Computed values

Q: What does G0W0 from HSE06 give for Ag4Bi2O5 (No. 52)?
A: The least direct gap by G0W0 from HSE06 is 3.20 eV and the excess of the least direct gap over the band gap by G0W0 from HSE06 is 0.07 eV.

Q: What does r²SCAN+DMFT at 600 K with a fixed double counting, paramagnetic give for TiTa2C3 (No. 71)?
A: The paramagnet's gap by DMFT is 0.0 eV, the mass enhancement by DMFT is 1.04, the electronic heat capacity coefficient γ by DMFT, per formula unit is 4.1 mJ/(mol K²), the instantaneous local moment by DMFT is 1.482 μB and the lasting local moment by DMFT is 0.05 μB.

Q: What does r²SCAN+U give for TlCu(CO3)(OH) (No. 176)?
A: The bulk modulus is 29 GPa.

Q: What does r²SCAN give for MgTi2B6 (P6/mmm)?
A: The net magnetic moment is 0.00 μB/atom.

Q: What does r²SCAN, at 300 K with vibrations give for Sc3Ni8Ag (No. 160)?
A: The volume at 300 K with vibrations by r2SCAN is 13.32 Å³ per atom.

Q: What does r²SCAN give for B1 ZnS?
A: The volume is 16.2 Å³/atom.
Experimentally, ZnS (16-layer polytype, P63mc) has a volume of 19.78 Å³/atom (diffraction).

Q: What does r²SCAN give for MnHfF6 (No. 225)?
A: The volume is 17.2 Å³/atom.

Q: What does r²SCAN give for pyrochlore Y2Ti2O7?
A: The shear modulus is 111 GPa and the Young's modulus is 281 GPa.

Task: estimate the r²SCAN result for Ti3Tc2Al (No. 123).
Answer: volume 15.3 Å³/atom

Q: What does HSE06 give for FeSiO3 (C2/c)?
A: The theoretical least direct gap is 3.26 eV, the density is 3.88 g/cm³ and the energy above competing phases is 10 meV/atom.
As measured, FeSiO3 (ferrosilite, orthorhombic, Pbca) has a density of 3.96 g/cm³.

Q: What does r²SCAN+rVV10 give for TiTaTe4 (P-3m1)?
A: The volume is 27.3 Å³/atom.

Q: What does r²SCAN give for Heusler Rh2MnSn?
A: The density is 10.31 g/cm³, the energy above competing phases is -82 meV/atom, the cohesive energy is 4.94 eV/atom and the states at Fermi level is 0.29 per eV per atom.

Task: estimate the the Wannier-Mott model (on r²SCAN's masses and permittivity) result for ZnAl2Se2S2 (No. 74) (remark: by the Wannier-Mott model).
Answer: theoretical binding energy of the exciton that the optical gap counts 0.06 eV

Q: What does r²SCAN give for the chalcopyrite BeGeP2 (001) surface?
A: The surface energy is 1.25 J/m2.

Q: What does r²SCAN+rVV10 give for Si3Te2S (No. 164)?
A: The density is 4.77 g/cm³, the energy above competing phases is 474 meV/atom, the cohesive energy is 3.52 eV/atom and the states at Fermi level is 0.10 per eV per atom.

Q: What does HSE06 give for Ba2OTe (No. 129)?
A: The theoretical band gap is 2.61 eV.
Measurements on it find an optical gap of 2.93 eV (for light polarised perpendicular to c, at an unstated temperature, by optical absorption, on a thin flake of a single crystal).